DFT results

Crystal	Space group	System	Theory	Remark	Result	experimental value
tetragonal palladium oxide	-	-	r2SCAN	-	lattice constant a 3.056 angstrom; lattice parameter c 5.373 angstrom; ρ 8.103 g/cc; average nearest-neighbor distance 2.034 angstrom	a = 3.04 Å (B17 type), density = 8.3 g/cm³ (tetragonal, 298 K)
SnHf3O4H6	Fm-3m	at 12 GPa	PBEsol	-	average volume per atom 9.5 A^3/atom	-
HfZr₃C₃N	R3m	-	PBEsol	-	DOS within ~0.2 eV of EF 0.159 states/eV per atom	-
L12 Ag₃In	-	uniaxially strained by +3% along [001]	PBE	doubtful: the k-mesh, or the interpolation on it, may be too coarse	lowest q = 0 optical phonon frequency ν_opt (minus sign if imaginary) 78.33 1/cm	-
Rb₂Ge₂Br₃I₃	Cm	same cell size and shape as Cs₂Ge₂Br₃I₃	PBEsol	-	electron band mass 0.11 m_0	-
lithium hexafluoroarsenate	R-3	-0.8% (0001) biaxial strain	PBEsol	doubtful: two programs disagree under PBEsol	average volume per atom 12.1 A^3/atom	-
Pb₂SSe	Pmm2	uniaxially strained by +1% along [010]	WC	doubtful	strain-induced change in total energy 1.190 meV atom⁻¹; uniaxial tensile stress (negative in compression) 1.348 GPa	-
Mn₂SeTe	R3m	spin-polarized, FM	LDA	doubtful: it includes the strain energy of another functional's geometry	formation enthalpy 0.35 eV per atom	-
wurtzite cadmium telluride	-	uniaxially strained by +1% along [1-100]	PET-OMat-S+D3(BJ) (machine-learned potential)	without LO-TO splitting	highest Γ-point phonon frequency 147 1/cm	unstrained CdTe (F-43m): highest zone-centre phonon = 141 cm⁻¹ (Raman scattering)
Ga₆AlAs₇	R3m	uniaxially strained by -1.5% along [1-100]	PBEsol	-	directional harmonic mean hole mass ⟨1/mh*⟩⁻¹ 0.087 m_0; strain-induced change in total energy 1.891 meV atom⁻¹; uniaxial tensile stress (negative in compression) -1.685 GPa	-
ScLu2AlO6	R3	-	PBEsol	-	calculated energy gap 4.51 eV	-
Rb3GaP2	C2/c	on the lattice of K3GaP2	PBE	-	electron band mass 0.33 m_0	-